Simulation summary

Formula & Space group & Case & Functional & Result & measured \\
\hline
Ba2SnTiO6 & Fm-3m & -3% uniaxial strain along [110] & HSE06 & calculated minimum vertical band gap 4.681 eV; strain energy E$_s$ 11.15 meV/atom; uniaxial stress (tension positive) -8.827 GPa & - \\
cubic GeSi$_5$N$_8$ & #216 & - & GLLB-SC & calculated minimum vertical band gap 5.762 eV & - \\
rhombohedral GaAl$_4$P$_4$As & #160 & sheared by +3.6% between the [0001] and [11$\bar{2}$0] axes & r²SCAN & calculated minimum vertical band gap 2.212 eV & - \\
alpha-CuGaO$_2$ & - & sheared by +1.12% between the [1$\bar{1}$00] and [0001] axes & HSE06 & calculated minimum vertical band gap 3.793 eV; strain energy E$_s$ 0.128 meV/atom; σ$_{shear}$ 0.315 GPa & unstrained CuGaO2 (Pna21): band gap 1.47 eV (powder, diffuse reflectance absorption edge) \\
C6H14N4O4S2 & P-1 & at 2 GPa & rVV10 & calculated minimum vertical band gap 2.226 eV & - \\
PbMg2S3 & P3m1 & - & PBEsol & calculated minimum vertical band gap 1.613 eV & - \\
SnGeS4 & P-42c & on the lattice of SnGeSe4 & r²SCAN0 & calculated minimum vertical band gap 3.241 eV & - \\
hexagonal NaBaAs & #189 & - & HSE06 & calculated minimum vertical band gap 1.390 eV; harmonic average of the effective mass of holes over crystal directions 0.315 m_e & - \\